Computed values

Cd7Sn in P4/mmm by r²SCAN => unit-cell parameter a 4.471 angstrom, c 8.995 angstrom, density 8.361 g/cm^3, average nearest-neighbor distance 3.123 angstrom, shortest Sn–neighbor distance in the first coordination shell 3.162 angstrom, largest Sn–ligand distance in the first coordination shell 3.233 angstrom
FeB-type TiSi in Pnma, -0.75% biaxial strain in the (001) plane by GGA-PBE => unit-cell parameter a 6.485 angstrom, b-axis length 3.619 angstrom, c 5.025 angstrom, density 4.278 g/cm^3, average nearest-neighbor distance 2.482 angstrom, shortest Si–neighbor distance in the first coordination shell 2.396 angstrom; vs experiment: TiSi (Pnma): a = 6.55, b = 3.64, c = 4.99 Å (published cell of synthetic TiSi, on the paper's own axes); unstrained TiSi (Pnma): density 4.21 g/cm³ (X-ray)
AlNbO4 in Pbcn, +2.4% equibiaxial strain in (001) by r²SCAN => unit-cell parameter a 4.586 angstrom, b-axis length 11.57 angstrom, c 4.662 angstrom, density 4.938 g/cm^3, average nearest-neighbor distance 1.887 angstrom, shortest Nb–neighbor distance in the first coordination shell 1.922 angstrom
ordered Hf0.5Ti0.5Si in Pmn21 by GGA-PBEsol => unit-cell parameter a 3.687 angstrom, b-axis length 6.641 angstrom, c 5.098 angstrom, density 7.516 g/cm^3, average nearest-neighbor distance 2.513 angstrom, shortest Hf–neighbor distance in the first coordination shell 2.655 angstrom